Within HSE06@PBE, WMoS$_{2}$Se$_{2}$ (P$\bar{6}$m2, No. 187) ((0001) biaxial strain, ε = -1.5%) is found to have a calculated band gap of 1.26 eV. As measured, WMoS2Se2 (alloy, P63/mmc) has an optical gap of 1.74 eV (nanostructure, UV-Vis absorbance).
Within GGA-PBEsol, Y2NiAlO6 (R-3) (+2% biaxial strain in the (0001) plane) is found to have a calculated band gap of 0.00 eV.
Y$_{2}$InGa$_{3}$N$_{6}$ (P31m, No. 157) was studied in HSE06@PBE, where its calculated band gap equals 2.08 eV.
tin dioxide (SnO$_{2}$) (P3$_{2}$21, No. 154) was studied in HSE06@PBE, where its calculated band gap equals 3.28 eV. Experiment gives SnO2 (rutile, P42/mnm) a band gap of 3.7 eV.
Sc$_{3}$InN$_{4}$ (C2/m, No. 12) ((001) biaxial strain, ε = +1.5%) was studied in r2SCAN meta-GGA, where its calculated band gap equals 1.34 eV.
Within revPBE, La$_{6}$ZnGeC$_{2}$ (P4/mmm, No. 123) is found to have a calculated band gap of 0.00 eV.
Within revPBE, Cu$_{2}$CdSnO$_{4}$ (C2/m, No. 12) (-3.6% biaxial strain in (100), no Poisson relaxation) is found to have a calculated band gap of 0.34 eV.
MgCd4Zn3O8 (Pm) (+1.2% uniaxial strain along [001]) was studied in revTPSS, where its calculated band gap equals 0.23 eV.
Within GGA-PBEsol, Li2W2O7 (P-1) (+2% biaxial strain in the (001) plane) is found to have a calculated band gap of 3.53 eV. Experiment gives unstrained Li2W2O7 (P-1) an optical gap of 4.03 eV (powder, absorption onset in UV-Vis diffuse reflectance).
Within DFT-LDA, PbGeSi14 (P-42m) is found to have a calculated band gap of 0.16 eV.
Cu2Fe2AsSb (P4mm) was studied in GGA-PBEsol, where its calculated band gap equals 0.00 eV.
Within r2SCAN meta-GGA, half-Heusler yttrium palladium bismuthide (remark: doubtful: the gap is so narrow that the bands may be crossed or inverted) is found to have a calculated band gap of 0.14 eV. Experimentally, it has a band gap of 0.1 eV (4.6 K, scanning tunnelling spectroscopy).
Within GW (G₀W₀@PBE), cinnabar-type mercury telluride is found to have a calculated band gap of 0.64 eV. Experiment gives HgTe (F-43m) a band gap of 0 eV (a semimetal, at an unstated temperature).
wurtzite InN (P63mc) was studied in r2SCAN meta-GGA (remark: doubtful: so small a gap may close between the k-points), where its calculated band gap equals 0.02 eV. Experimentally, it has a band gap of 0.7 eV (wurtzite, 298 K, approximate).
Within r2SCAN meta-GGA, ScZrH$_{4}$ (R$\bar{3}$m, No. 166) is found to have a calculated band gap of 0.00 eV.
HfZrTi$_{2}$N$_{4}$ (Pmmm, No. 47) ((010) biaxial strain, ε = -0.8%) was studied in GGA-PBE, where its calculated band gap equals 0.00 eV.
Within HSEsol, Sn₄SSeTe₆ (No. 6) (at the lattice parameters of Mo₄SSeTe₆) is found to have a calculated band gap of 0.00 eV.
Within GGA-PBE, Sr$_{2}$H$_{3}$I (P$\bar{3}$m1, No. 164) (-2% uniaxial deformation along [1$\bar{1}$00]) is found to have a calculated band gap of 2.03 eV.
Sr$_{2}$HfZrO$_{6}$ (P2$_{1}$/c, No. 14) was studied in HSE06@PBE, where its calculated band gap equals 5.79 eV.
Al2B2N3As (Pmm2) (at 6 GPa) was studied in GGA-PBEsol, where its calculated band gap equals 0.41 eV.
Al2AsSb (R3m) (+2% biaxial strain in the (11-20) plane) was studied in PBE0, where its calculated band gap equals 1.45 eV.
Within r2SCAN+rVV10, AgAlTe2 (Amm2) is found to have a calculated band gap of 0.00 eV. As measured, AgAlTe2 (I-42d) has a band gap of 2.3 eV.
CdHg$_{2}$Zn$_{2}$S$_{5}$ (Imm2, No. 44) was studied in HSE06@PBE, where its calculated band gap equals 1.54 eV.
InGa2Al3As6 (Cm) (-1.5% biaxial strain in the (001) plane) was studied in HSE06@PBE, where its calculated band gap equals 1.41 eV.